Simulation summary

1. NbScPb$_2$O$_6$ [P4/mmm]: PBE0 calculated energy band gap 3.13 eV [lab value: NbScPb2O6 (alloy, Pm-3m): band gap = 3.2 eV (optical absorption edge)]
2. Ca5ZnO6 [P-3m1]: LDA calculated energy band gap 3.52 eV
3. Re$_3$N [P-6m2], biaxially strained by +1% in the (11-20) plane: PET-OMAD-S (machine-learned potential) volume 12.2 Å^3/atom
4. Hf$_2$SrBaO$_6$ [Fm-3m]: r²SCAN mass density 7.883 g/cm^3
5. TiZrC2 [P4/nmm]: SevenNet-l3i5 (machine-learned potential) G$_{VRH}$ 159.5 GPa, Young's modulus (Voigt–Reuss–Hill average) 384.3 GPa, c$_{11}$ 429.4 GPa, c$_{12}$ 134.5 GPa, c$_{13}$ 84.52 GPa, c$_{33}$ 485.9 GPa
6. wurtzite CdTe [P63mc]: revPBE harmonic mean of the directional hole effective masses 0.182 m0 [lab value: CdTe (F-43m): hole mass = 0.63 m_e]
7. SnHfSi2O8 [Pm], Pm order with 44% unlike pairs: r²SCAN length of lattice vector a 4.440 angstrom, length of lattice vector b 2.964 angstrom, c lattice constant 9.095 angstrom, mass density 6.678 g/cm^3, mean nearest-neighbour (NN) spacing 1.857 angstrom
8. SnMgS$_3$ [R3m]: rev-vdW-DF2 calculated energy band gap 0.00 eV